Simulation summary

## Ca2PdCuAl4 (Amm2)
N12 results
ΔHf: -0.47 eV/atom

## Bi2Mg2Sr (P-3m1)
PET-OMAD-S (machine-learned potential) results
C44: 24.75 GPa
Poisson's ratio (Voigt–Reuss–Hill average): 0.255
polycrystalline longitudinal sound velocity: 3.374 km s⁻¹
shear sound speed (polycrystalline): 1.936 km s⁻¹
Debye temperature (elastic): 203.2 K

## CaGeF4 (Amm2)
RPA@r2SCAN results
remark: doubtful: it includes the strain energy of another functional's geometry
ΔHf: -3.02 eV/atom

## GaGd3O (Pm-3m)
DFT-PBEsol results
remark: not the ground state
electronic density of states near the Fermi level (within about 0.4 eV): 1.476 states/eV per atom
spin polarization P close to the Fermi level: -63.92 %
maximum local spin moment: 6.870 μ_B

## CuZr2As4 (P-4m2)
DFT (r2SCAN) results
remark: without LO-TO splitting
highest phonon wavenumber at q = 0 (without LO–TO splitting): 229 cm-1

## B3 magnesia
PET-MAD-S 1.6 (machine-learned potential) results
ΔE relative to the B1 phase: 147.9 meV/atom

## VHfSc2O (P4/mmm)
DFT (r2SCAN) results
remark: not the ground state
atomic volume: 17.0 Å³ per atom

## rock-salt tin(II) selenide (Fm-3m), uniaxial [111] strain of -4.5%
DFT (r2SCAN) results
atomic volume: 26.8 Å³ per atom
measured: unstrained SnSe (Fm-3m): volume 27.27 Å³/atom (diffraction)

## Cu2Si (Fm-3m)
DFT (r2SCAN) results
electronic density of states near the Fermi level (within about 0.2 eV): 0.355 states/eV per atom
mean Fermi velocity ⟨vF⟩: 10.99 10⁵ m/s

## AlRu2 (P-3m1), at the lattice parameters of Cu2Al
DFT (r2SCAN) results
magnetization M: 0.35 μ_B/atom

## kesterite copper cadmium germanium sulfide
DFT (r2SCAN) results
atomic volume: 19.8 Å³ per atom
measured: Cu2CdGeS4 (Pmn21): volume 19.85 Å³/atom (diffraction)

## ZnYNS (R-3m)
HSE06+D3(BJ) results
calculated band gap: 1.93 eV

## In6BAs7 (R3m)
r2SCAN+D3(BJ)-ATM results
ΔHf: -0.17 eV/atom

## Sr3OSe2 (P-3m1)
hybrid DFT (HSE06) results
calculated Eg^dir: 3.411 eV

## Ag3Pt2Y (Imm2)
MACE-MPA-0 (machine-learned potential) results
Voigt–Reuss–Hill shear modulus: 40.90 GPa
E_Hill: 109.9 GPa
Poisson's ratio (Voigt–Reuss–Hill average): 0.343
polycrystalline longitudinal sound velocity: 3.822 km s⁻¹
shear sound speed (polycrystalline): 1.867 km s⁻¹
Debye temperature (elastic): 234.3 K

## KBe2BO3F2 (R32), -1.5% biaxial strain in the (10-10) plane
DFT-PBEsol results
calculated band gap: 6.21 eV
measured: unstrained KBe2BO3F2 (R32): optical gap 8.43 eV (UV absorption edge)

## CdBa2As2 (Cmc21)
DFT (r2SCAN) results
ΔHf: -1.16 eV/atom

## RhTiGe (P-62m)
DFT (r2SCAN) results
volumetric mass density: 8.205 g/cm3
average nearest-neighbor distance: 2.534 Å
lattice parameter a: 6.417 Å
c lattice constant: 3.803 Å
mean bond length between the Rh site and its 4 nearest neighbours: 2.469 Å

## La3SrBa2N3O3 (Cm)
vdW-DF2 results
ΔHf: -2.43 eV/atom

## HfLa2MgO6 (R3)
hybrid DFT (HSE06) results
calculated Eg^dir: 6.468 eV

## PbAg2SrS4 (I-42m), uniaxial [100] strain of +0.75%
hybrid DFT (HSE06) results
electronic density of states near the Fermi level (within about 0.2 eV): 0.499 states/eV per atom
strain energy Es: 0.339 meV/atom
uniaxial stress (tension positive): 0.596 GPa

## wurtzite indium(III) phosphide
r2SCAN0 results
calculated band gap: 2.46 eV
measured: InP (P63mc): band gap 1.42 eV (nanostructure, 300 K, photoluminescence)

## 3R-tungsten disulphide, uniaxial [11-20] strain of +1.2%
HSE06+D3(BJ) results
calculated Eg^dir: 2.290 eV
measured: unstrained WS2 (3R, R3m): smallest direct gap 2.06 eV (77 K, A exciton transition energy, exciton binding not added)

## CaRh4P3 (P4/mmm)
r2SCAN+SOC results
atomic volume: 15.0 Å³ per atom

## Zn2CuPd (Fm-3m)
DFT-PBEsol results
ΔHf: -0.32 eV/atom

## CdMgO2 (R-3m), under biaxial strain of -1% in the (0001) plane
PBEsol on HSE06 bands + spin-orbit coupling results
spherically averaged electron mobility μn (300 K): 295.4 cm2/V·s
average electron mobility in the strained plane at 300 K: 270.1 cm2/V·s
electron mobility perpendicular to the strained plane at 300 K: 346.1 cm2/V·s

## InAlB2PAs3 (Cm)
TASK results
hole effective mass mh* harmonically averaged over directions: 0.251 m0

## ferruccite (NaBF4) (Cmcm), at 1.5 GPa
PBE0 results
calculated Eg^dir: 11.57 eV

## Pt4Ti3 (I4/mmm)
PET-MAD-S 1.6 (machine-learned potential) results
remark: without LO-TO splitting
highest phonon wavenumber at q = 0 (without LO–TO splitting): 249 cm-1

## Sn2Fe3Nb2 (R3m), at the lattice parameters of Nb2Ru3Sn2
DFT (r2SCAN) results
remark: without LO-TO splitting
highest phonon wavenumber at q = 0 (without LO–TO splitting): 247 cm-1

## Ti4CN (Cmmm)
OFR2 results
atomic volume: 12.6 Å³ per atom

## W6Nb4MoTa (I4/mmm)
optB88-vdW results
atomic volume: 16.8 Å³ per atom